DFT results

ZnPt2Ge2 in P-3m1, at a pressure of 2 GPa by HSE03 -> near-Fermi-level density of states (DOS, window half-width ≈ 0.2 eV) 0.266 states/eV per atom
Al2NbTi5C4 in P3m1 by PET-OMAD-S (machine-learned potential) -> V/N 13 A^3/atom
Bi2Hf6As in P-62m by r²SCAN+SOC -> V/N 22 A^3/atom
GaNi2Na in P6_3/mmc by HSE06 hybrid DFT -> bulk modulus B0 37 GPa
NiCs2TeO6 in P-3m1, at a pressure of 4 GPa by SG4 -> V/N 16 A^3/atom
Co6IrCu2Ru6 in Cm, +0.8% [001] uniaxial strain by PET-OMat-S (machine-learned potential) (remark: not the ground state) -> V/N 13 A^3/atom
Sr2ZnPBi in P2_1/m by r2SCAN meta-GGA -> a-axis length 7.649 Å, lattice constant b 4.499 Å, unit cell dimension c 9.458 Å, ρ_calc 5.128 g cm⁻³, mean nearest-neighbor separation 2.641 Å, lattice angle β of the conventional cell 107.0 deg
ordered Al0.75Ga0.25PS3Se in P1 by DFT (PBEsol) -> orientationally averaged effective hole mass (harmonic average) 0.780 mₑ, median optical excitation energy 5.474 eV
LiH3O2 in C2/m, under biaxial strain of -0.75% in the (001) plane by HSE06+D3 -> computed electronic band gap 6.9 eV
ordered TiRhGa0.5Al0.5 in P-6m2 by DFT (PBEsol) -> bulk modulus B0 178 GPa
hafnium(IV) oxide (HfO2) in P4_2/nmc by GLLB-SC -> CBM effective mass 0.98 mₑ
cubic rubidium magnesium trifluoride by HSE06 hybrid DFT -> computed electronic band gap 9.6 eV
C3H6MoN2O6 in P2_1/m by GW (G0W0@r²SCAN) -> computed electronic band gap 5.5 eV
ordered Ga0.375Al0.625P0.875As0.125 in R3m, +1.5% biaxial strain in (0001), no Poisson relaxation by HSE06 hybrid DFT -> computed minimum direct band gap 2.436 eV, strain-induced change in total energy 5.489 meV per atom, average in-plane stress (tensile positive) 3.039 GPa
Ni3IrV4 in R-3m, at a pressure of 3 GPa by DFT (PBEsol) -> V/N 12 A^3/atom
Ca3Sn2GeF18 in R32, on the lattice of Sr3Sn2GeF18 by r2SCAN meta-GGA -> mean nearest-neighbor separation 1.978 Å, mean distance d_avg of the 6 nearest atoms from the Ca site 2.330 Å
Sc3AsSeS in Imm2, -1.5% biaxial strain in the (001) plane by r2SCAN meta-GGA -> near-Fermi-level density of states (DOS, window half-width ≈ 0.2 eV) 0.436 states/eV per atom, strain-induced change in total energy 5.281 meV per atom, average in-plane stress (tensile positive) -2.988 GPa
CoNi in Pm-3m by SCAN -> near-Fermi-level density of states (DOS, window half-width ≈ 0.2 eV) 0.897 states/eV per atom, Fermi-surface average of vF 4.108 10⁵ m/s, near-EF spin polarization -66.73 %, maximum site-projected spin moment 1.955 μB [measured: CoNi (alloy, Fm-3m): ordered moment = 1.8 μB (for Co, neutron diffuse scattering)]
Sn2CuV in P4/mmm by DFT (PBEsol) (remark: not the ground state; doubtful) -> near-Fermi-level density of states (DOS, window half-width ≈ 0.2 eV) 0.881 states/eV per atom, Fermi-surface average of vF 3.829 10⁵ m/s, G_VRH 23.42 GPa, E_Hill 65.56 GPa, C11 142.9 GPa, C12 74.10 GPa
BaAgAlF6 in P312, at 6 GPa by TPSS -> median optical excitation energy 14.21 eV
InAl5P6 in C222, -1.5% biaxial strain in the (001) plane by DFT (PBEsol) -> orientationally averaged effective hole mass (harmonic average) 0.341 mₑ, strain-induced change in total energy 3.673 meV per atom, average in-plane stress (tensile positive) -1.863 GPa
SnTa2O6 in C2/c, -2% [010] uniaxial strain by r2SCAN meta-GGA -> strain-induced change in total energy 2.476 meV per atom, σ_uniaxial (tensile > 0) -2.992 GPa
Al3CoAg2 in P4/mmm by SCAN+rVV10 -> formation energy from the elements -0.3 eV per atom
BaSb4O6 in P4/mmm, on the lattice of BaV4O6 by DFT (PBEsol) -> near-Fermi-level density of states (DOS, window half-width ≈ 0.4 eV) 0.184 states/eV per atom, G_VRH 111.4 GPa, E_Hill 310.1 GPa, C11 770.9 GPa, C12 357.3 GPa, C13 355.6 GPa
C10H6Cl2N2S2 in P-1, at a pressure of 3 GPa by PET-OMAD-S+D3(BJ) (machine-learned potential) -> V/N 10 A^3/atom [measured: C10H6Cl2N2S2 (P-1) at ambient pressure: volume = 12.72 Å³/atom (153 K, diffraction)]
Bi3Zn2Mg2Cs in R-3m by r2SCAN meta-GGA -> ρ_calc 6.048 g cm⁻³, mean nearest-neighbor separation 2.945 Å, a-axis length 4.650 Å, unit cell dimension c 41.31 Å, mean distance d_avg of the 6 nearest atoms from the Cs site 3.897 Å
AlGa2BiN4 in Fmm2 by DFT (PBEsol) (remark: doubtful: it relaxed to a cell whose proportions differ from the given one's by over 8%) -> total-energy difference E − E(ordered I-4) -3.194 meV per atom
YSc3N2 in P6_3/mmc by DFT (PBEsol) -> V/N 16 A^3/atom
AlIn5N3Sb3 in Amm2 by BEEF-vdW -> V/N 22 A^3/atom
cadmium metagermanate (CdGeO3) in R-3c, at a pressure of 20 GPa by PBEsol+D3 -> orientationally averaged effective hole mass (harmonic average) 1.857 mₑ
GaNi5P in P4/mmm by MACE-MPA-0 (machine-learned potential) -> G_VRH 71.80 GPa, E_Hill 189.8 GPa, C11 243.4 GPa, C12 138.9 GPa, C13 146.8 GPa, C33 248.0 GPa
In2SnI4 in C2/m by DFT (PBEsol) -> formation energy from the elements -0.6 eV per atom